Simulation summary

Formula & Space group & experiment & Method & Remark & Result \\
\hline
NaBiTeSe & R3m, no. 160 & - & HSE06 & - & calculated least direct gap 1.92 eV \\
calcium metatantalate (CaTa$_2$O$_6$) & Pbcn, no. 60 & CaTa2O6 (phase not stated): band gap 4.0 eV & HSE06 & - & calculated least direct gap 6.08 eV; calculated band gap with spin-orbit coupling 5.98 eV \\
Hg$_3$FeS$_4$ & Pmm2, no. 25 & - & HSE06 & - & calculated least direct gap 1.21 eV \\
aluminium metaborate (AlB$_3$O$_6$) & P6$_3$/m, no. 176 & - & PBE0 & - & calculated least direct gap 8.70 eV; density 2.41 g/cm³; energy above competing phases 38 meV/atom \\
NaLiYScSeS$_3$ & R3m, no. 160 & - & HSE06 & - & calculated least direct gap 2.70 eV \\
nitrosyl hexafluorophosphate ((NO)(PF$_6$)) & Pa$\bar{3}$, no. 205 & - & HSE06 & - & calculated least direct gap 4.70 eV \\
NaInGeO4 & Pnma & - & HSE06 & - & calculated least direct gap 4.06 eV; calculated band gap with spin-orbit coupling 4.06 eV; density 5.10 g/cm³; energy above competing phases -14 meV/atom \\
trifluorosulfonium tetrafluoroborate ((SF$_3$)(BF$_4$)) & P2$_1$3, no. 198 & - & rev-vdW-DF2 & - & calculated least direct gap 5.30 eV \\
AlRhO$_3$ & R3c, no. 161 & - & HSE06 & - & calculated least direct gap 3.74 eV; calculated band gap with spin-orbit coupling 3.59 eV; density 6.25 g/cm³; energy above competing phases 45 meV/atom \\
Li$_3$Ta$_3$OSeSF$_{12}$ & P4/n, no. 85 & - & r²SCANh & - & calculated least direct gap 4.08 eV; calculated band gap with spin-orbit coupling 3.85 eV; density 4.53 g/cm³; energy above competing phases 53 meV/atom \\
Ag2CuAsSe4 & I-4 & - & HSE06+D3 & - & calculated least direct gap 0.67 eV; density 5.96 g/cm³; energy above competing phases 30 meV/atom \\
TlBa$_2$NbO$_6$ & I4/m, no. 87 & - & HSE06 & - & calculated least direct gap 3.88 eV; density 7.51 g/cm³; energy above competing phases -26 meV/atom \\
InGaTe5 & I-4 & - & HSE06 & - & calculated least direct gap 1.54 eV \\
chalcopyrite copper aluminium ditelluride & - & band gap 2.06 eV, band gap 2.06 eV (chalcopyrite, 300 K), density 5.5 g/cm³ (chalcopyrite) & HSE06+D3 & - & calculated least direct gap 2.26 eV; calculated band gap with spin-orbit coupling 2.05 eV; density 5.46 g/cm³; energy above competing phases -46 meV/atom \\
pyrite-type silicon(IV) oxide & Pa$\bar{3}$, no. 205 & SiO2 (P42/mnm): optical gap 8.75 eV (single crystal, 290 K, optical absorption threshold); SiO2 (α-tridymite): density 2.26 g/cm³ & r²SCAN0 & - & calculated least direct gap 8.27 eV; density 4.66 g/cm³; energy above competing phases 553 meV/atom \\
Zr$_2$Ru$_4$SnGe & R$\bar{3}$m, no. 166 & - & HSE06 & - & calculated least direct gap 0.55 eV \\
Rb$_3$Ca$_2$Mo$_2$O$_8$(AsO$_4$) & C2/c, no. 15 & - & r2SCAN & - & calculated least direct gap 3.66 eV \\
LaBi$_2$Te$_4$I & R3m, no. 160 & - & HSE06 & - & calculated least direct gap 1.44 eV \\
BeAlB3O7 & P-43m & - & HSE06 & - & calculated least direct gap 9.30 eV \\
CaHgO$_2$ & C2/m, no. 12 & - & HSE06 & - & calculated least direct gap 4.72 eV \\
Na$_2$SbAsSeS$_3$ & P1, no. 1 & - & HSE06 & - & calculated least direct gap 1.65 eV \\
ZrSnO$_4$ & R$\bar{3}$m, no. 166 & - & HSE06 & - & calculated least direct gap 3.75 eV; calculated band gap with spin-orbit coupling 3.65 eV \\
Be3P2 & Ibam & Be3P2 (α, Ia-3): density 2.25 g/cm³ & r²SCANh & - & calculated least direct gap 1.75 eV; density 2.19 g/cm³; energy above competing phases 19 meV/atom \\
Ti3Sn2O10 & Pbcn & - & r2SCAN & - & calculated least direct gap 2.87 eV \\
zinc-blende CdS & F-43m & band gap 2.5 eV (β, zincblende) & HSE06 & - & calculated least direct gap 2.14 eV \\
Tl$_2$ScInS$_4$ & R$\bar{3}$m, no. 166 & - & r²SCAN+rVV10 & - & calculated least direct gap 1.94 eV \\
Al$_3$AsP$_2$ & I$\bar{4}$m2, no. 119 & - & HSE06 & - & calculated least direct gap 2.56 eV; calculated band gap with spin-orbit coupling 2.10 eV; density 2.83 g/cm³; energy above competing phases 7 meV/atom \\
Tm$_3$YO$_6$ & Ibca, no. 73 & - & HSE06 & 4f levels left out & calculated least direct gap 5.62 eV; calculated band gap with spin-orbit coupling 5.59 eV \\
Sr$_5$Bi$_2$O$_2$ & P4/mmm, no. 123 & - & HSE06 & - & calculated least direct gap 1.19 eV \\
Co$_4$Cr$_2$O$_9$ & Pbcn, no. 60 & - & HSE06 & - & calculated least direct gap 3.10 eV \\
La$_4$Gd$_4$Cu$_4$ZrTiO$_{20}$ & P$\bar{1}$, no. 2 & - & r²SCAN+U & - & calculated least direct gap 1.76 eV \\
LiLa$_2$O$_2$(AsO$_4$) & P2/c, no. 13 & - & HSE06 & - & calculated least direct gap 5.78 eV \\